Calculated properties

formula; space group; system; functional; remark; calculated electronic band gap [eV]; measured
Mo3S5Te; -; two-dimensional structure; r²SCAN+rVV10; -; 1.8; -
TaNbRu5Co; Immm; -; GGA-PBE; -; 0.0; -
LaScO3; P3m1; P = 8 GPa; HSE06 hybrid DFT; -; 5.3; LaScO3 (Pnma) at ambient pressure: band gap = 6.0 eV (onset of optical conductivity)
MoS2; -; two-dimensional structure; r2SCAN meta-GGA; -; 1.7; -
AlB3N2P2; Pmm2; -; PBE+D3(BJ); -; 0.6; -
BaTaNO2; P4/mmm; -; LDA (VWN); -; 0.2; BaTaNO2 (cubic perovskite, Pm-3m): band gap = 1.7 eV (powder, UV-vis diffuse reflectance)
VWN2; R-3m; P = 20 GPa; DFT-LDA; doubtful; 0.0; -
Cd3Zn5S8; P3m1; +2% uniaxial strain along [1-100]; HSEsol; -; 2.2; -
Mg2Zn2SSe3; P3m1; -0.5% isotropic strain within the (0001) plane; PBE0@PBE; -; 3.7; -
HfZr2N3; C2/m; -3% uniaxial strain along [001]; DFT-LDA; -; 0.0; -
TlGaSSe; P-6m2; -; r2SCAN meta-GGA; -; 0.2; -
YAl7N8; P4/mmm; -; vdW-DF-C09; -; 0.3; -
Ta3NbO10; Pm; +3% isotropic strain within the (100) plane; GGA-PBE; -; 1.5; -
SnGe5; I-4m2; -; r2SCAN meta-GGA; -; 0.0; -
SnGeSi2O8; Cmm2; -; GW (G0W0 from PBE); -; 4.7; -
Ti2ZnSn; Pmmm; P = 1.5 GPa; r²SCAN+rVV10; -; 0.0; -
B1 SrTe; -; +1.6% isotropic strain within the (001) plane; GGA-PBEsol; -; 1.6; unstrained SrTe (Fm-3m): smallest direct gap = 3.6 eV (optical spectroscopy)
open-framework Si (Si24); Cmcm; biaxially strained by -2.25% in the (001) plane, cell otherwise fixed; HSE06 hybrid DFT; -; 1.0; unstrained Si (Si24, orthorhombic, Cmcm): band gap = 1.3 eV (direct, approximate value)
Hf2SnSiO8; Cmm2; -; HSE06@PBE; -; 4.5; -
Pb4Sn3Se7; R-3m; 43% unlike-species pairs, R-3m ordering; GGA-PBEsol; -; 0.0; -
BaSr2Sn3O9; P4/mmm; +3% isotropic strain within the (001) plane; GGA-PBE; -; 0.4; -
cubic perovskite SrTiO3; -; [111] axis strained uniaxially by -2.4%; GW (G0W0 from PBEsol); -; 3.3; unstrained SrTiO3 (cubic perovskite, Pm-3m): band gap = 3.3 eV (indirect, approximate)
In6P5As; Cm; +2% uniaxial strain along [001]; GGA-PBE; -; 0.4; -
K2PbSnO3; C2; +2% isotropic strain within the (001) plane; HSE06@PBE; doubtful: the step to a band edge, which was taken from another method's bands, may not hold here; 1.9; -
CaZn5; P6/mmm; -; DFT-LDA; -; 0.0; -
PbFCl-type BiOBr; -; -; GW (G0W0 from LDA); -; 3.3; band gap = 2.87 eV
FeTaTe4; P-6m2; -; DFT-LDA; -; 0.0; -
Al4AsP3; P-43m; +0.75% isotropic strain within the (111) plane; PBE0; -; 2.6; -
Cu3AgBr4; P-43m; +2% isotropic strain within the (001) plane; HSE06 hybrid DFT; -; 2.0; -
Ta2NiSe5; -; two-dimensional structure; r2SCAN meta-GGA; -; 0.0; -
ScInN2; R-3m; -; PBE0; -; 3.8; -
Cs2InSbBr6; Fm-3m; -1% isotropic strain within the (111) plane; HSE06 hybrid DFT; -; 0.0; -